r2SCAN meta-GGA predicts that cubic ordered CoGa0.5Al0.5 (Fm-3m, cubic) has an intrinsic resistivity at 300 K of 5 micro-ohm cm. GGA-PBEsol gives tetragonal CuGaAl (P4/nmm, tetragonal) a V/N of 16 Å³ per atom. r2SCAN meta-GGA gives Sr2Cu2MgO2Se2 (I4/mmm) a V/N of 17 Å³ per atom. PET-OMat-S (machine-learned potential) predicts that trigonal YSc2S3 (P-3m1, trigonal) has a formation energy from the elements of -1.9 eV atom⁻¹. OFR2 gives rhombohedral TaNb2Au6 (R-3m, rhombohedral) a DOS within ~0.2 eV of EF of 0.288 states/eV per atom. PET-OMAD-S (machine-learned potential) predicts that IrSnTe4 (C2/m) (+4.5% uniaxial strain along [001], other dimensions held) has a lowest Γ-point phonon frequency excluding acoustic modes (imaginary reported as negative) of 53.52 1/cm. r2SCAN meta-GGA predicts that orthorhombic Hf3WN4 (Cmmm, orthorhombic) has a DOS within ~0.2 eV of EF of 0.270 states/eV per atom. GGA-PBEsol predicts that orthorhombic KHg2AlS4 (I222, orthorhombic) (under 1 GPa pressure) has a static dielectric constant ε0 of 11. OFR2 predicts that monoclinic HfZrTiSe4S2 (Cm, monoclinic) has a calculated bandgap energy of 0.3 eV. optB88-vdW gives orthorhombic InGa3As2Sb2 (Amm2, orthorhombic) (under 6 GPa pressure) a V/N of 26 Å³ per atom. vdW-DF2 predicts that orthorhombic AgNCO (Cmcm, orthorhombic) (remark: doubtful: it relaxed to a cell whose proportions differ from the given one's by over 8%) has a formation energy from the elements of 0.2 eV atom⁻¹. GW (G0W0@PBE) gives Nowotny–Juza LiZnP a calculated lowest direct band-gap energy E_dir of 2.479 eV. HSEsol predicts that Au3Ag4 (Immm) (+2.4% uniaxial strain along [010]) has a calculated bandgap energy of 0.0 eV. DD-RSH-CAM predicts that cubic Cs2MgSnCl6 (Fm-3m, cubic) has a calculated lowest direct band-gap energy E_dir of 5.422 eV. PBEsol+D3(BJ) gives ZnPb2Br5Cl (Cm) (remark: doubtful) an electron effective mass m* of 0.54 m_e. DFT-LDA predicts that O1-NiO2 (+0.8% strain applied along the [1-100] axis) (remark: doubtful: it relaxed to a cell whose proportions differ from the given one's by over 8%) has a calculated bandgap energy of 0.6 eV. r2SCAN meta-GGA predicts that rhombohedral Pb3SnSTe3 (R3m, rhombohedral) (-2% strain applied along the [0001] axis) has an E_strain of 1.742 meV per atom and a uniaxial normal stress (compression negative) of -0.786 GPa. vdW-DF3-opt1 gives Sc5SbBi4 (Immm) a V/N of 26 Å³ per atom. r2SCAN meta-GGA predicts that cubic Ca2ScRuO6 (Fm-3m, cubic) (remark: not the ground state) has a V/N of 12 Å³ per atom. BEEF-vdW predicts that rhombohedral Mg5SSeTe3 (R3m, rhombohedral) has a V/N of 31 Å³ per atom. BLYP gives trigonal InGa3Al2Sb6 (P3m1, trigonal) a formation energy from the elements of -0.3 eV atom⁻¹. GGA-PBEsol predicts that hexagonal WB4 (P63/mmc, hexagonal) has a formation energy from the elements of -0.3 eV atom⁻¹. When CdO (rocksalt, Fm-3m) is measured, the highest zone-centre phonon is 262 cm⁻¹ (infrared measurements). GGA-PBEsol gives cubic CdO (Pm-3n, cubic) (remark: without LO-TO splitting) a highest-frequency Γ mode without LO–TO splitting of 542 1/cm. GGA-PBEsol predicts that tetragonal Be2SnSiP4 (I-4, tetragonal) has an electron effective mass m* of 0.32 m_e.